* orthorhombic AlGa2PSb2 (#44): DFT-HSE06 (remark: doubtful: it includes the strain energy of another functional's geometry) formation energy from the elements -0.32 eV atom⁻¹
* Al2BiSbO8 (Cmmm): DFT-r2SCAN formation energy from the elements -2.13 eV atom⁻¹
* trigonal SnGe2SeTe2 (#156): r2SCAN+rVV10 formation energy from the elements -0.17 eV atom⁻¹
* rhombohedral In2PSb (#160): MACE-MPA-0+D3(BJ) (machine-learned potential) formation energy from the elements -0.06 eV atom⁻¹
* monoclinic SnPb4S5 (#12): DFT-HSE06 formation energy from the elements -0.52 eV atom⁻¹
* tetragonal PtLaGeN (#129): DFT-r2SCAN formation energy from the elements -1.06 eV atom⁻¹
* orthorhombic AlTi (#51): DFT-PBEsol formation energy from the elements -0.37 eV atom⁻¹ [experimental value: AlTi (P4/mmm): formation enthalpy -72.7 kJ/mol]
* SrHOCl (P63mc): SCAN+rVV10 formation energy from the elements -2.41 eV atom⁻¹